Simulation summary

| formula | space group | system | theory | remark | result | expt. |
|---|---|---|---|---|---|---|
| ordered AlAs0.4Sb0.6 | R-3m, #166 | -2% biaxial strain in the (11-20) plane | r²SCAN | - | average DOS within approximately ±0.2 eV of the Fermi level 0.379 states/eV per atom; mean in-plane stress (negative in compression) -2.442 GPa | - |
| MoCr8 | I4/mmm | - | r²SCAN | - | computed band gap 0.00 eV | - |
| Al2CuTi | P4/mmm, #123 | on the lattice of ScCuAl2 | PBEsol+DMFT | - | largest lasting magnetic moment of any d shell in the paramagnetic regime 0.212 Bohr magnetons; max. d-shell μ_inst 1.678 Bohr magnetons; quasiparticle mass enhancement 1/Z 1.173 | - |
| Ga3InNAs3 | Amm2 | - | BEEF-vdW | - | mean atomic volume 22.3 Å3/atom | - |
| L-FMg2N | - | +2% biaxial strain in the (110) plane | GGA-PBEsol | - | strain along the (110) plane normal -0.709 % | - |
| Fe6Ni3SiGe2 | Imm2 | - | MS1 | - | average DOS within approximately ±0.4 eV of the Fermi level 0.490 states/eV per atom; DOS spin polarization near EF -17.91 %; maximum atom-resolved spin moment 2.818 Bohr magnetons | - |
| KAuSe2 | P4/mbm | -2% biaxial strain in the (100) plane | HISS | - | computed lowest direct bandgap 2.410 eV; energy difference ΔE with respect to the unstrained lattice 4.990 meV atom⁻¹; mean in-plane stress (negative in compression) -1.442 GPa | - |
| GeS2 | I-42d, #122 | - | DFT-LDA | - | computed lowest direct bandgap 2.525 eV | - |
| CaLuS2 | P4/mmm, #123 | - | GGA-PBEsol | - | room-temperature resistivity 16.7 uOhm cm | - |
| Cu5In | P-62m, #189 | - | GGA-PBEsol | - | ΔHf 0.02 eV atom⁻¹ | - |
| Ba2SrTl3S3Cl3 | Cm | - | r2SCAN+rVV10 | - | direction-averaged hole mass mh (harmonic mean) 0.997 m_0; largest normal-mode wavenumber at the simulation cell's Brillouin-zone center 217.3 cm^-1; mixing enthalpy with respect to R3m SrTlSCl and R3m BaTlSCl -0.334 meV atom⁻¹ | - |
| InAl3Ga2N6 | Cm | +1.5% biaxial strain in the (001) plane | r²SCAN | without LO-TO splitting | highest Γ-point phonon frequency 733 cm^-1 | - |
| MgPt2Ta | Pmm2, #25 | - | GGA-PBEsol | without LO-TO splitting | highest Γ-point phonon frequency 287 cm^-1 | - |
| CaSn2Te3 | P-3m1 | - | GGA-PBEsol | - | single-crystal elastic constant C13 34.72 GPa; single-crystal elastic constant C33 67.41 GPa; single-crystal elastic constant C44 42.01 GPa; ν_VRH 0.253; polycrystalline longitudinal sound velocity 3.712 km/s; transverse sound velocity vt of the polycrystalline aggregate 2.135 km/s | - |
| LuAlO3 | Imma | - | PBEsol+D3 | doubtful: it includes the strain energy of another functional's geometry | ΔHf -3.37 eV atom⁻¹ | - |
| Br4GeK2 | C2/m, #12 | on the lattice of K2SnBr4 | GGA-PBEsol | without LO-TO splitting | highest Γ-point phonon frequency 145 cm^-1 | - |
| CdHg2Se4Te2Zn3 | Cm, #8 | - | Stillinger-Weber (force field) | - | mean atomic volume 26.8 Å3/atom | - |
| Al2S3 | Pbcn, #60 | - | r²SCAN | - | softest optical mode frequency at q = 0 (negative if unstable) 124.5 cm^-1 | - |
| YZr2Rh3 | P4/mmm | - | PET-OMat-S (machine-learned potential) | - | single-crystal elastic constant C44 37.33 GPa; ν_VRH 0.371; polycrystalline longitudinal sound velocity 4.522 km/s; transverse sound velocity vt of the polycrystalline aggregate 2.047 km/s; elastic Debye temperature θD 258.4 K | - |
| ordered Mg0.5Cd0.5S | I-42d, #122 | - | GGA-PBEsol | - | ΔHf -1.03 eV atom⁻¹ | - |
| Pb4SnS4Se | R-3m | +1% biaxial strain in the (0001) plane | GAM | - | mean atomic volume 29.4 Å3/atom | - |
| D023 InPd3 | - | +2% biaxial strain in the (100) plane, other dimensions held | HSE | - | softest optical mode frequency at q = 0 (negative if unstable) 87.19 cm^-1 | - |
| ScSbFe2O6 | R3 | on the lattice of ScSbNi2O6 | GGA-PBEsol | without LO-TO splitting | highest Γ-point phonon frequency 597 cm^-1 | - |
| O2Sr | C2/c, #15 | - | r²SCAN | - | mean atomic volume 15.0 Å3/atom | O2Sr (I4/mmm): volume 13.76 Å³/atom (diffraction) |